DFT results

When Cs2Pb2Cl3Br3 (P-4m2) (+3% biaxial strain in the (001) plane) is calculated with PET-OMAD-S (machine-learned potential), the volume is 40.1 Å3/atom.
We ran AM05 on intermetallic PdAu (Pm-3m, no. 221) and found that its volume is 15.7 Å3/atom.
When gallium aluminum phosphide (Ga5AlP6) (Cm, no. 8) is calculated with DFT (PBE), the volume is 21.3 Å3/atom.
When AlTaO4 (aluminium tantalate) (C2/m, no. 12) (-1.2% biaxial strain parallel to (001)) is calculated with DFT (PBE), the volume is 11.8 Å3/atom. Experimentally, unstrained AlTaO4 (C2/m) has a volume of 11.73 Å³/atom (diffraction).
We ran DFT (PBE) on niobium titanium nitride (Nb4TiN5) (I4/mmm, no. 139) and found that its volume is 10.6 Å3/atom.
When ordered Ga0.5Al1.5O3 (Cm, no. 8) is calculated with DFT (PBEsol), the volume is 9.8 Å3/atom.
We ran MACE-MPA-0+D3(BJ) (machine-learned potential) on MgZnO2 (P3m1) and found that its volume is 12.0 Å3/atom.
When fluorite MgF2 (Fm-3m) (-3% uniaxial strain along [110]) is calculated with PET-OMAD-S (machine-learned potential), the volume is 10.0 Å3/atom. Experimentally, unstrained MgF2 (P42/mnm) has a volume of 10.88 Å³/atom (diffraction).